First-principles data

r²SCAN-L run on AlAsO₄ [F4̄3m] finished: volume = 20.0 Å³ per atom; vs experiment: AlAsO4 (P3121): volume = 13.63 Å³/atom (293 K, diffraction)
r²SCAN+D3(BJ) run on LaCu₄In [F4̄3m] finished: volume = 16.2 Å³ per atom